First-principles data

PW91 gives InAlO3 (Imma) (+2% biaxial strain in the (010) plane) a theoretical min. direct gap of 1.509 eV.
Experiment gives La2O3 (C-form, Ia-3) an optical gap of 5.6 eV (film, onset of strong absorption, UV absorption edge). HSE06@PBE gives hexagonal La$_2$O$_3$ (P$\bar{3}$m1) (+2% strain along the [0001] axis, no transverse cell relaxation) a theoretical min. direct gap of 5.918 eV.
r²SCAN gives PbSe$_2$O$_5$ (P2$_1$/c) (-1.5% axial strain in the [010] direction) a theoretical min. direct gap of 3.620 eV.
PBE predicts that GeSiO4 (P21) (+3% uniaxial strain along [100]) has a theoretical min. direct gap of 3.966 eV.
HSE06 gives LaPbAlTiO$_6$ (P4$_2$/mmc) (biaxially strained by -2% in the (001) plane) a theoretical min. direct gap of 3.506 eV.
Experiment gives NaSbO3 (ilmenite, R-3) at ambient pressure a band gap of 3.6 eV. PBEsol gives NaSbO$_3$ (P4/mbm) (P = 8 GPa) a theoretical min. direct gap of 2.280 eV.
GW (G₀W₀@PBE) gives NaN3 (C2/m) (at 1.5 GPa) a theoretical min. direct gap of 8.189 eV.
GLLB-SC predicts that Mo$_2$S$_3$Te (P3m1) has a theoretical min. direct gap of 0.908 eV.
r2SCAN+rVV10 gives SnSSe (P$\bar{3}$m1) a theoretical min. direct gap of 1.438 eV.
When BiNbO4 (P-1) at ambient pressure is measured, the band gap is 3.36 eV (powder, diffuse reflectance). r²SCAN predicts that BiNbO$_4$ (I$\bar{4}$m2) (P = 10 GPa) has a theoretical min. direct gap of 1.897 eV.
HSE06 gives LaOH (Fddd) (at 12 GPa) a theoretical min. direct gap of 3.087 eV.
HSE06@PBE gives InAlSb$_2$ (P3m1) a theoretical min. direct gap of 0.951 eV.
As measured, BaSe (NaCl structure, Fm-3m) at ambient pressure has a smallest direct gap of 3.66 eV (2 K, at X). PBEsol predicts that rock-salt BaSe (Fm$\bar{3}$m) (P = 1 GPa) has a theoretical min. direct gap of 1.970 eV.
HSE06@PBE predicts that Li$_3$InF$_6$ (Fm$\bar{3}$m) has a theoretical min. direct gap of 7.044 eV.
HSE06@PBE gives W$_2$MoO$_9$ (Cmmm) (biaxially strained by -3% in the (100) plane) a theoretical min. direct gap of 2.544 eV.
RPBE+D3 predicts that InAl$_2$PAs$_2$ (Imm2) ((010)-plane biaxial strain: +2.4%, cell clamped out of plane) has a theoretical min. direct gap of 1.065 eV.
HSE06@PBE predicts that pyrite-type CdSe$_2$ has a theoretical min. direct gap of 1.603 eV.
PBE+D3(BJ) gives Ga$_2$SeS (P3m1) (+1% axial strain in the [11$\bar{2}$0] direction) a theoretical min. direct gap of 0.903 eV.
In the lab, HfS3 (monoclinic ZrSe3-type, P21/m) shows a smallest direct gap of 2.3 eV (nanostructure, UV-vis-NIR absorption). PBE+D3(BJ) gives HfS$_3$ (P2$_1$/m) (-3% axial strain in the [001] direction) a theoretical min. direct gap of 1.089 eV.
PBEsol predicts that Cu$_2$InGaO$_4$ (P$\bar{3}$m1) has a theoretical min. direct gap of 0.981 eV.
PBEsol predicts that ZrTi$_3$O$_8$ (P2/m) (biaxially strained by -3% in the (010) plane) has a theoretical min. direct gap of 2.131 eV.
HSE06@PBE gives Tl$_2$InGaSe$_4$ (I$\bar{4}$2m) (+4.5% strain along the [001] axis, no transverse cell relaxation) a theoretical min. direct gap of 1.363 eV.
PBE predicts that layered LiNbO$_2$ (biaxially strained by +1% in the (0001) plane) has a theoretical min. direct gap of 1.570 eV.
In the lab, unstrained La2Ti2O7 (P21) shows an optical gap of 4.0 eV. HSE06 gives La$_2$Ti$_2$O$_7$ pyrochlore (+1.5% axial strain in the [110] direction) a theoretical min. direct gap of 4.257 eV.
In the lab, MgGeO3 (Pbca) at ambient pressure shows an optical gap of 5.68 eV (polycrystal, 295 K, diffuse reflectance). HSE06@PBE gives clinopyroxene MgGeO$_3$ (P = 6 GPa) a theoretical min. direct gap of 4.481 eV.
In the lab, Ta2O5 (Amm2) shows a band gap of 4.0 eV (powder, diffuse reflectance). HSE06@PBE predicts that Ta$_2$O$_5$ (Cmmm) (initially P2/m) has a theoretical min. direct gap of 4.594 eV.
When SrHfO3 (Pnma) is measured, the band gap is 6.1 eV (film, spectroscopic ellipsometry). HSE06@PBE predicts that SrHfO$_3$ (Cmcm) (+0.5% axial strain in the [100] direction) has a theoretical min. direct gap of 5.749 eV.
Experiment gives TiO2 (I41/amd) a smallest direct gap of 3.5 eV (anatase). HSE06 gives anatase (TiO$_2$) a theoretical min. direct gap of 3.886 eV.
In experiments on GaP0.5As0.5 (alloy, F-43m), the smallest direct gap is 2.04 eV (polycrystal, 1e+17 carriers per cm³, 300 K, electroreflectance). GW (G₀W₀@PBE) predicts that CuPt-ordered Ga$_2$PAs (+3% axial strain in the [0001] direction) has a theoretical min. direct gap of 1.240 eV.
r2SCAN0 gives TlAlH4 (P4/mmm) a theoretical min. direct gap of 4.897 eV.
HSE06 predicts that MgZn$_3$Se$_4$ (P3m1) has a theoretical min. direct gap of 2.457 eV.
r²SCAN gives Mg4CdZnO6 (P2/m) (at 8 GPa) a theoretical min. direct gap of 3.545 eV.